Calculated properties

Crystal & Space group & System & Theory & Volume [Å3/atom] & observed \\
\hline
Cs4Zn4As3P & Imm2 & - & HSE & 30.6 & - \\
Ga$_{3}$AlAsP$_{3}$ & Pm & - & r2SCAN+SOC & 20.9 & - \\
VMo & Fd-3m & - & OFR2 & 14.2 & - \\
Pb$_{2}$SO & Pmc2$_{1}$ & - & rVV10 & 25.1 & - \\
C54 titanium digermanide & Fddd & +2% (100) biaxial strain & HSE & 16.1 & unstrained TiGe2 (Fddd): volume = 15.97 Å³/atom (diffraction) \\
Mg$_{2}$SSe & P-4m2 & uniaxially strained by +2.4% along [001] & vdW-DF2 & 26.3 & - \\
Ba$_{2}$SrTi$_{3}$O$_{9}$ & P3m1 & - & MACE-MPA-0 (machine-learned potential) & 13.1 & - \\
La$_{2}$NiAg & P4/mmm & - & GGA-PBEsol & 23.5 & - \\
Mg$_{2}$STe & P3m1 & - & PET-OMAD-S (machine-learned potential) & 27.5 & - \\
Mg$_{3}$Ir$_{2}$Cu & Cmmm & - & mBEEF & 14.5 & - \\
ZrRu$_{4}$Zn$_{2}$Ge & P4/mmm & - & rSCAN & 14.4 & - \\
CdZn$_{3}$Se$_{3}$Te & Cm & - & r2SCANh & 25.6 & - \\